Calculated properties

With rev-vdW-DF2, we obtain for ZrSSe (space group P3m1) an incompressibility of 35 GPa. Calculations on Mg3PSb (space group P3m1) with DFT-PBE yield a direction-averaged hole mass mh (harmonic mean) of 0.258 m0. Calculations on Sr2PbTi3O9 (space group P4/mmm) with DFT-r2SCAN yield a computed energy band gap of 2.28 eV. Calculations on BaCaMn2O6 (space group P4/mmm) (+1.5% biaxial strain in the (001) plane) with PET-OMat-S (machine-learned potential) (remark: not the ground state) yield an average volume per atom of 12.2 Å³ per atom. With DFT (LDA), we obtain for ordered Sn0.5Ge0.5S (space group Pmc21) a computed energy band gap of 0.84 eV. With MS2, we obtain for B2 TaRu (space group Pm-3m) an average DOS within approximately ±0.2 eV of the Fermi level of 1.478 states/eV per atom and a mean Fermi speed of 3.111 10⁵ m/s. Calculations on ordered MgS0.8Se0.2 (space group Imm2) with SevenNet-0+D3(BJ) (machine-learned potential) yield an incompressibility of 55 GPa. With PET-MAD-S 1.6 (machine-learned potential), we obtain for Tl4Cl7 (space group R-3m) (external pressure of 4 GPa) an average volume per atom of 26.7 Å³ per atom. With mBJ, we obtain for HfSn3O8 (space group C222) ((001) biaxial strain, ε = -1.5%) (remark: doubtful) a direction-averaged hole mass mh (harmonic mean) of 3.032 m0. With SCAN, we obtain for CaB2PtO6 (space group R-3) ((10-10) biaxial strain, ε = +1%) (remark: doubtful) a direction-averaged hole mass mh (harmonic mean) of 2.170 m0. With PET-OMat-S (machine-learned potential), we obtain for MgNiF4 (space group Cmmm) an incompressibility of 100 GPa. With HSE06@PBE, we obtain for Mg3Hg3Se5S (space group Cm) ((001) biaxial strain, ε = +0.5%) a computed energy band gap of 1.10 eV. With vdW-DF-cx, we obtain for antiperovskite Sr3PbO (space group Pm-3m) an average volume per atom of 27.0 Å³ per atom. Experiment gives Sr3PbO (Pm-3m) a volume of 27.32 Å³/atom (diffraction). Calculations on W3ReSe8 (space group P-6m2) with PBE+D3(BJ) yield an average volume per atom of 19.7 Å³ per atom. Calculations on Sn4S2SeTe (space group Pm) with HSE06@PBE yield a computed min. direct gap of 0.991 eV. With revPBE, we obtain for chalcopyrite CGSe (+1% axial strain in the [001] direction) a computed energy band gap of 0.27 eV. Experiment gives unstrained CuGaSe2 (chalcopyrite, I-42d) a band gap of 1.7 eV (direct).